DFT results

Calculations on rhombohedral Ru2BiTiO6 (R3, #146) with GGA-PBE yield a magnetic moment of 0.10 μB per atom. With GGA-PBEsol, we obtain for the (110) surface of orthorhombic NbTiGe4 (F222, #22) (6.5 Å slab) a density of states within about 0.2 eV of the Fermi level of 0.523 states/eV per atom. Calculations on orthorhombic Na5Rb6CsO12 (Pmm2, #25) with PBE+D3 yield a formation energy of -1.17 eV per atom. Calculations on the (100) surface of orthorhombic Pb2SSe (Pmn21, #31) (4.3 Å slab) with DFT-LDA yield an electron affinity of 3.60 eV. Calculations on a neutral F vacancy defect in a sheet of CdF2 (36-atom supercell) with LAK yield a net spin moment of the cell of 1 μB and a largest spin moment on one atom of 0.069 μB. Calculations on the (010) surface of monoclinic FeCo (P21/m, #11) (16.0 Å slab) with GGA-PBE yield a surface energy of 2.32 J/m². Calculations on a sheet of monoclinic AlBr3 (C2/m, #12) (2L) with HSE06@PBE yield an electron affinity of 2.76 eV. With MACE-MPA-0 (machine-learned potential), we obtain for monoclinic NbTaN2 (Pm, #6) a bulk modulus of 347 GPa. With GGA-PBEsol, we obtain for a neutral Si vacancy (site 3 of 3) in Sn2Si3C5 (R3m) (30-atom cell) (remark: doubtful: the moment doesn't fit the electron count, so bands are partly filled on this k-mesh) a calculated widest gap near the Fermi level of 0.426 eV and a calculated gap between filled and empty levels of 0.000 eV. With rev-vdW-DF2, we obtain for tetragonal ZnGeSb2 (P-4m2, #115) a formation energy of 0.15 eV per atom. With GGA-PBEsol, we obtain for cubic PbCsF3 (Pm-3m, #221) a volume of 22.2 Å³ per atom. When it is measured, the volume is 21.77 Å³/atom (diffraction). Calculations on the (110) surface of rutile GeO2 (P42/mnm, #136) (12.5 Å slab) with revPBE+D3 yield an electron affinity of 6.33 eV. Calculations on a neutral Mg-on-Ge antisite in tetragonal Ga2MgGeN4 (I-4, #82) (32-atom supercell) with GGA-PBEsol (remark: doubtful: the moment doesn't fit the electron count, so bands are partly filled on this k-mesh) yield a calculated widest gap near the Fermi level of 1.852 eV and a calculated gap between filled and empty levels of 0.000 eV. With r2SCAN+D3(BJ), we obtain for N substituting for S (site 4 of 4) in TaMo3S8 (P-6m2) (4.17% N) a density of states within about 0.4 eV of the Fermi level of 0.182 states/eV per atom. With GGA-PBE, we obtain for orthorhombic Al3Ga3P4As2 (Pmm2, #25) a lattice constant a of 3.949 Å, a lattice constant b of 3.950 Å and a lattice constant c of 16.74 Å. With PBE+D3, we obtain for the (11-20) surface of NaGeN (P63mc) (6.2 Å film) an electron affinity of 2.12 eV. With MACE-MPA-0+D3(BJ) (machine-learned potential), we obtain for a Sc atom occupying a W lattice site in hexagonal MoWS2Se2 (P-6m2, #187) (1 out of 4) a substitution energy of -1.12 eV. Calculations on rhombohedral AgCu3Mg2 (R-3m, #166) with PET-OMat-S (machine-learned potential) yield an elastic Debye temperature of 299.2 K. Calculations on trigonal MoSi2C3 (P3m1, #156) with GGA-PBEsol yield a lattice constant a of 3.096 Å and a lattice constant c of 16.02 Å. With HSE06 hybrid DFT, we obtain for a Br atom occupying a Te lattice site (6-fold site) in a sheet of Sb2Te3 (doped with 8.33% bromine) a work function of 4.21 eV. With r2SCAN meta-GGA, we obtain for the (010) surface of marcasite-type FeP2 (Pnnm) (11.3 Å film) (remark: doubtful) an electron affinity of 5.13 eV. With BLYP, we obtain for orthorhombic Al3Ag (Cmmm, #65) a density of states within about 0.4 eV of the Fermi level of 0.333 states/eV per atom. Calculations on the (001) surface of rock-salt TiN (Fm-3m) (4.2 Å film) with PW91 yield a density of states within about 0.2 eV of the Fermi level of 0.570 states/eV per atom. With r2SCAN meta-GGA, we obtain for the (11-20) surface of hexagonal PdAgAu2 (P-6m2, #187) (7.2 Å slab) a work function of 4.74 eV.